crystal, symmetry, system, theory, remark, result, expt.
Lu2O4, C2/m, Ni in an interstitial position, "the study of a defect (r2SCAN, against HSE06's band edges)", -, "defect's formation energy in mid-gap, under the growth that favours it 1.57 eV; interstitial's formation energy in mid-gap, from its element -1.37 eV", -
(2 0 1) Ti4C3 surface, C2/m, -, r2SCAN meta-GGA, -, work function 3.28 eV, -
(0 0 1) NbSiAs surface, P4/nmm, -, the study of adsorption in BEEF-vdW (on RPBE's structures), -, spread of the adsorption energy of H over BEEF-vdW's ensemble 0.08 eV, -
(11-21) Al2PtHf6 surface, P-62m, -, r2SCAN meta-GGA, -, surface energy 1.95 J/m², -
Bi2SrO4, C2/m, Ru substituting for Bi, the study of a defect in HSE06 (with r2SCAN+rVV10's lattice and size correction), -, "defect's donor level by HSE06, below the conduction-band bottom 1.92 eV; defect's acceptor level by HSE06, above the valence-band top 2.81 eV; defect's deepest level by HSE06, from the nearer band edge 1.86 eV", -
V3TaC, Pnma, -, r2SCAN meta-GGA, -, density 9.48 g/cm³; energy above competing phases 37 meV/atom; cohesive energy 6.26 eV/atom; states at Fermi level 0.55 per eV per atom, -
CuTi3O, Cmcm, -, r2SCAN meta-GGA, -, bulk modulus 172 GPa, -
MoPt2-type Pt2W, -, -, r2SCAN meta-GGA, -, theoretical band gap 0.00 eV, -
Hg2UO4, P-1, no spin, r2SCAN+rVV10, -, volume 16.5 Å³ per atom, -
TaPd, P4/nmm, -, DFT (PBEsol), -, volume 16.1 Å³ per atom, -
(11-20) AlZnSbTe surface, R3m, -, "HSE06, as a correction to r2SCAN+rVV10", -, ionisation energy by HSE06 5.30 eV; electron affinity by HSE06 3.14 eV, -
SnPd3Sc2, P-3m1, -, r2SCAN meta-GGA, -, density 8.27 g/cm³; energy above competing phases 10 meV/atom; cohesive energy 4.81 eV/atom; states at Fermi level 0.43 per eV per atom, -
Hf3SiO8, P-43m, -, r2SCAN+rVV10, -, volume 10.3 Å³ per atom, -
(1 5 0) ZnTiHfN surface, Cmcm, -, r2SCAN meta-GGA, -, adsorption energy of F by r2SCAN -2.376 eV, -
(2 1 0) AgTe2 surface, Pa-3, -, r2SCAN+rVV10, -, work function 5.07 eV, -
SnGe2O6, P42/mnm, -, r2SCAN meta-GGA, -, shear modulus 126 GPa; Young's modulus 320 GPa, -
BiLa3O2, C2/m, -, r2SCAN+rVV10, -, formation energy -2.42 eV per atom, -
FeNi5Al2, Cmmm, (221) surface, r2SCAN meta-GGA, -, work function 4.86 eV, -
V2C, Pbcn, -, r2SCAN meta-GGA, -, density 5.84 g/cm³; energy above competing phases 9 meV/atom; cohesive energy 6.22 eV/atom; states at Fermi level 0.46 per eV per atom, "V2C (Fe2N type, P63/mmc): density 5750 kg/m³"
(0 1 0) Ti2CaO5 surface, Pmmn, -, r2SCAN meta-GGA, -, surface energy 0.85 J/m², -
raspite (PbWO4), P21/c, -, HSE06 hybrid DFT, -, volume 15.4 Å³ per atom, volume 14.89 Å³/atom (diffraction)
GaCo8, I4/mmm, -, r2SCAN meta-GGA, -, formation energy -0.02 eV per atom, -
ScP5, P21/m, -, G₀W₀@r2SCAN, -, theoretical band gap by G0W0 0.62 eV, -
MgCuP2O7, P-1, -, r2SCAN+U+rVV10, -, largest atomic moment 0.75 μB; magnetisation 0.00 T; lead of parallel spins over the best other order -6 meV per magnetic atom, -
(0 1 0) CdAg2GeTeS3 surface, Cm, -, r2SCAN+rVV10, -, surface energy 0.54 J/m², -
Hg3GeO4, P1, -, r2SCAN meta-GGA, -, net magnetic moment 0.00 μB per atom, -
CuCsO, Cmcm, -, HSE06 hybrid DFT, -, theoretical band gap 2.25 eV, -
VNb7Ba8O28, Cm, -, r2SCAN meta-GGA, -, formation energy -3.07 eV per atom, -
barium yttrium oxide, Pnma, -, a fit to the RPA's screening (on r2SCAN's bands), -, inverse range of the screening 1.40 Å⁻¹, -
(0001) rhombohedral ZnPrPO surface, -, -, r2SCAN meta-GGA, 4f levels left out, ionization potential 4.77 eV, -
(21-30) Ni3Nb2Si surface, P63/mmc, -, r2SCAN meta-GGA, -, surface energy 2.67 J/m², -
tetraarsenic trisulfide, R-3m, -, r2SCAN+rVV10, -, net magnetic moment 0.00 μB per atom, -